Computed values

Within DFT (PBE), ordered YSc1.5AlIn0.5N4 (Pmm2, No. 25) (+3.6% shear deformation between [100] and [010]) is found to have a calculated minimum direct band gap of 0.674 eV.

Within DFT (PBE), Cr3O (P-31c, No. 163) is found to have a DOS within ~0.4 eV of EF of 1.125 states/eV per atom.

Within MACE-MPA-0 (machine-learned potential), La4Rh3 (I-43d) (+0.5% biaxial strain in the (110) plane) is found to have a volume of 26.2 Å³/atom. Experiment gives unstrained La4Rh3 (I-43d) a volume of 25.70 Å³/atom (diffraction).

Within PET-OMAD-S (machine-learned potential), Cu2Au (P-3m1, No. 164) ([0001] axis strained uniaxially by -2%) is found to have a volume of 13.5 Å³/atom.